We ran GFN1-xTB (tight binding) on trigonal As3 Ga2 In2 Sb1 in P3m1, trigonal (remark: without LO-TO splitting) and found that its highest zone-center phonon frequency is 247 cm⁻¹.
When rhombohedral Ir1 Na1 Te2 in R3m, rhombohedral is calculated with PBEsol (remark: without LO-TO splitting), the highest zone-center phonon frequency is 186 cm⁻¹.
We ran r2SCAN+D4 on Ag2H6N2IBr in Pm (remark: without LO-TO splitting) and found that its highest zone-center phonon frequency is 3510 cm⁻¹.
We ran PBEsol on rhombohedral O3 Zn1 Zr1 in R-3, rhombohedral (on the lattice of ZnTiO3) (remark: without LO-TO splitting) and found that its highest zone-center phonon frequency is 751 cm⁻¹.
Experimentally, Te1 Zn1 (zinc blende, F-43m) has a highest zone-centre phonon of 177 cm⁻¹ (single crystal, 300 K, off-resonance Raman). We ran r2SCAN on rhombohedral Te1 Zn1 in R3m, rhombohedral (remark: without LO-TO splitting) and found that its highest zone-center phonon frequency is 188 cm⁻¹.
When tetragonal Ga1 Si1 Sr1 Zn2 in I4mm, tetragonal (+0.8% uniaxial strain along [100]) is calculated with MACE-MPA-0 (machine-learned potential) (remark: without LO-TO splitting), the highest zone-center phonon frequency is 292 cm⁻¹.
We ran PBEsol on RbMg4Sb3 in P4/mmm (at 2 GPa) (remark: without LO-TO splitting) and found that its highest zone-center phonon frequency is 284 cm⁻¹.
We ran AM05 on tetragonal Nb1 Ni1 in P4/nmm, tetragonal (remark: without LO-TO splitting) and found that its highest zone-center phonon frequency is 254 cm⁻¹.
We ran r2SCAN+D3(BJ) on orthorhombic Br6 N1 O2 Pd1 in Cmmm, orthorhombic (at 1.5 GPa) (remark: without LO-TO splitting) and found that its highest zone-center phonon frequency is 2354 cm⁻¹.
We ran HSE06+D3(BJ) on monoclinic S4 Se2 Sn3 in C2/m, monoclinic (-3% uniaxial strain along [010]) (remark: without LO-TO splitting) and found that its highest zone-center phonon frequency is 347 cm⁻¹.
We ran GAM on tetragonal Al2 Ru1 in I4/mmm, tetragonal (-0.75% uniaxial strain along [110]) (remark: without LO-TO splitting) and found that its highest zone-center phonon frequency is 461 cm⁻¹.
When Zr2In in I4/mmm is calculated with HSEsol (remark: without LO-TO splitting), the highest zone-center phonon frequency is 176 cm⁻¹.